First-principles data

PET-MAD-S 1.6 (machine-learned potential) predicts that Cu2In (space group Cmcm) (at 8 GPa) has an average volume per atom of 13.8 Å³/atom.

DFT-LDA predicts that the Au-Ni compound AuNi (space group Pm-3m) has a N(E) within ~0.2 eV of E_F of 1.202 states/eV per atom and an average electron speed at the Fermi level of 2.831 10⁵ m/s.

optB88-vdW gives the Mg-Hf-Ir compound MgHf2Ir (space group Fm-3m) an average volume per atom of 18.7 Å³/atom.

MACE-MPA-0 (machine-learned potential) predicts that HfNi5Al4 (space group P4/mmm) has a bulk modulus of 162 GPa.

GGA-PBEsol predicts that the Au-Cu-Zn compound AuCuZn (space group P3m1) (remark: without LO-TO splitting) has a top zone-centre optical mode of 215 cm^-1.

rVV10 gives the cadmium phosphide CdP2 (space group P-3m1) (remark: without LO-TO splitting) a top zone-centre optical mode of 508 cm^-1. Experiment gives CdP2 (P43212) a highest zone-centre phonon of 465.7 cm⁻¹ (single crystal, infrared reflectance).

r²SCAN gives the calcium lead selenide Ca3PbSe4 (space group Pmmm) an E_f of -1.90 eV per atom.

r²SCAN gives the cadmium zinc telluride CdZn3Te4 (space group P-43m) an average volume per atom of 30.2 Å³/atom.

DFT-LDA gives Cd4SSe2Te (space group R3m) (-2% biaxial strain parallel to (10-10)) an average volume per atom of 27.6 Å³/atom.

MS1 gives AlBP2 (space group P3m1) (+1.5% strain applied along the [1-100] axis) a strain energy per atom of 2.110 meV per atom and a longitudinal stress in uniaxial tension (+) or compression (−) of 2.836 GPa.

HSE gives CdZn4O5 (space group R3m) (+3% biaxial strain in the (0001) plane, other dimensions held) a calculated min. direct gap of 1.754 eV, a strain energy per atom of 19.77 meV per atom and a ⟨σ_∥⟩ (tension positive) of 7.793 GPa.

r2SCAN-L gives MgTiNi2 (space group Fm-3m) an E_f of -0.30 eV per atom.

DD-PBE0 gives BeZn3O4 (space group I-42m) (at 2.5 GPa) a calculated min. direct gap of 4.208 eV.

r²SCAN gives Mg6SSe5 (space group C2/m) a minimum optical phonon frequency ω_min at the Γ point (imaginary modes negative) of 107.6 cm^-1, an average lattice thermal conductivity at 300 K of 5.312 W/mK and an orientation-averaged phonon thermal conductivity at 300 K for isotopically pure material of 5.388 W/mK.

rMS-RPBEl predicts that the cadmium indium hafnium oxide CdIn2HfO6 (space group R3) has an average volume per atom of 13.3 Å³/atom.

GGA-PBEsol predicts that the strontium tin fluoride SrSnF6 (space group Fm-3m) (remark: doubtful) has a harmonic mean of the directional hole effective masses of 5.798 m₀.

GGA-PBEsol gives Fr2Mn2Br5Cl (space group Amm2) (remark: not the ground state) a polycrystalline shear modulus in the Voigt-Reuss-Hill approximation of 6.30 GPa, a Hill Young's modulus E_H of 16.56 GPa, a highest phonon frequency at q = 0 for the cell used in the calculation of 243.0 cm^-1, a largest atomic spin magnetic moment of 4.397 μ_B, a mixing energy relative to FrMnCl3 and FrMnBr3 in the P63/mmc structure of 1.497 meV per atom and a Hill-averaged Poisson ratio of 0.314.

SCAN predicts that the Ti-Ru-Ni-Al compound TiRuNiAl (space group F-43m) has an average volume per atom of 13.0 Å³/atom.

HSE predicts that orthorhombic SrCuO2 (pressure: 2.5 GPa) has a N(E) within ~0.2 eV of E_F of 0.128 states/eV per atom.

HSE predicts that MgSiF6 (space group Fm-3m) has a minimum optical phonon frequency ω_min at the Γ point (imaginary modes negative) of -35.52 cm^-1.

HISS predicts that NaLiSc2Te4 (space group I-4) has a calculated band gap of 2.97 eV.

GGA-PBEsol gives the Rh-Cu-Al compound RhCu2Al (space group P4/mmm) an E_f of -0.44 eV per atom.

GGA-PBEsol predicts that L12 VPt3 (+1.5% strain applied along the [001] axis) has a minimum optical phonon frequency ω_min at the Γ point (imaginary modes negative) of 106.3 cm^-1.

GGA-PBEsol gives the Au-Sn-Bi compound AuSn2Bi3 (space group Cc) a N(E) within ~0.4 eV of E_F of 0.263 states/eV per atom and a highest phonon frequency at q = 0 for the cell used in the calculation of 148.1 cm^-1.

HSE gives Sc4S2TeSeH4 (space group C2/m) a calculated min. direct gap of 1.716 eV.

GGA-PBEsol gives the sodium lithium arsenide Na2LiAs (space group P63/mmc) a density of 2.475 g/cm3, a mean nearest-neighbour distance of 2.846 Å, a unit-cell parameter a of 4.657 Å, a c lattice constant of 9.133 Å and a mean bond length between the As site and its 11 nearest neighbours of 2.970 Å.

r²SCAN predicts that Zn5S3Te2 (space group I-4m2) has a unit-cell parameter a of 4.042 Å, a c lattice constant of 28.04 Å, a density of 4.917 g/cm3 and a mean nearest-neighbour distance of 2.441 Å.

r²SCAN predicts that CdGeN2 (space group I-42d) has a density of 6.734 g/cm3, a mean nearest-neighbour distance of 1.968 Å, a unit-cell parameter a of 4.933 Å, a c lattice constant of 8.638 Å and a mean bond length between the Cd site and its 4 nearest neighbours of 2.273 Å.

HSE predicts that CdAl4P4S (space group R3m) has a calculated min. direct gap of 3.240 eV.

GGA-PBEsol predicts that the Y-Au-In compound Y3Au2In (space group P4/mmm) (+2% biaxial strain parallel to (100)) (remark: without LO-TO splitting) has a top zone-centre optical mode of 160 cm^-1.

PET-OMAD-S (machine-learned potential) gives the titanium ruthenium telluride TiRuTe (space group F-43m) a longitudinal sound speed in the polycrystalline material of 4.410 km/s, a speed of sound (shear waves, polycrystal) of 1.811 km/s and a Debye temperature (elastic) of 230.0 K.

HSE predicts that the cadmium tin sulfide Cd3SnS4 (space group P4/mmm) (remark: without LO-TO splitting) has a top zone-centre optical mode of 259 cm^-1.